Simulation summary

Calculations on a 2D sheet of Ge$_2$Bi$_3$SbTe$_8$ with PBE yield a calculated band gap of 0.91 eV.
Calculations on CaF2-type cobalt disilicide (-0.75% (001) biaxial strain) with PBE yield a calculated band gap of 0.00 eV.
Calculations on tetragonal ScSbGe$_2$Te$_2$ (P4mm, No. 99) (-0.5% (001) biaxial strain) with PBEsol yield a volume of 23.0 Å³/atom.
With PBE, we obtain for monoclinic In$_4$Al$_4$As$_7$Sb (Pm, No. 6) (+0.5% (001) biaxial strain) a longest distance from In to its first shell of neighbours of 2.818 Å and a strain normal to the (001) plane of -0.522 %.
Calculations on SnGe (P63mc) with PBE yield an elastic constant C44 of 23.76 GPa, a Poisson's ratio (Hill average) of 0.234, a Vickers hardness (empirical estimate) of 4.395 GPa, a longitudinal speed of sound in a polycrystal of 3.988 km/s, a transverse speed of sound in a polycrystal of 2.350 km/s and an elastic Debye temperature of 249.1 K.
Calculations on tetragonal GeSc$_2$Se$_2$Te$_2$ (I-4m2, No. 119) (-3.6% (001) biaxial strain) with r²SCAN yield a volume of 24.6 Å³/atom.
With EAM (force field), we obtain for tetragonal iron (I4/mmm, No. 139) (+1.6% (001) biaxial strain) (remark: doubtful: it relaxed to a cell whose proportions differ from the given one's by over 8%) a volume of 11.3 Å³/atom. As measured, unstrained Fe (Im-3m) has a volume of 11.84 Å³/atom (diffraction).
Calculations on monoclinic Ga$_5$AlP$_6$ (Pm, No. 6) (+3% (001) biaxial strain) with LDA yield a calculated smallest direct gap of 1.150 eV.